First-principles data

At the MACE-MPA-0 (machine-learned potential) level, KNO$_3$ (nitrate of potash) in Pmmn, no. 59 shows a mean atomic volume of 15.8 Å³ per atom. In the lab, KNO3 (R3m) shows a volume of 15.53 Å³/atom (298 K, diffraction).
According to SevenNet-0 (machine-learned potential), ZnCo2In in P4/mmm (remark: doubtful: it relaxed to a cell whose proportions differ from the given one's by over 8%) has a mean atomic volume of 13.8 Å³ per atom.
According to optPBE-vdW, CoMoN$_2$ in P6$_3$/mmc, no. 194 has a mean atomic volume of 9.7 Å³ per atom.
At the DFT-PBEsol level, YTaO$_4$ (yttrium orthotantalate) in Cmc2$_1$, no. 36 shows a mean atomic volume of 13.1 Å³ per atom. In the lab, YTaO4 (P2/c) shows a volume of 12.25 Å³/atom (diffraction).
According to DFT-PBEsol, Na$_3$LiSr$_2$O$_4$ in Cm, no. 8 has a mean atomic volume of 14.5 Å³ per atom.
At the DFT-HSE06 level, Lu$_4$NO$_3$ in Pm-3m, no. 221 shows a mean atomic volume of 13.0 Å³ per atom.
According to DFT-r2SCAN, Hg8S3SeTe4 in P3m1 has a mean atomic volume of 31.1 Å³ per atom.
At the LAK level, HfRh$_2$Pd in P4/mmm, no. 123 shows a mean atomic volume of 16.0 Å³ per atom.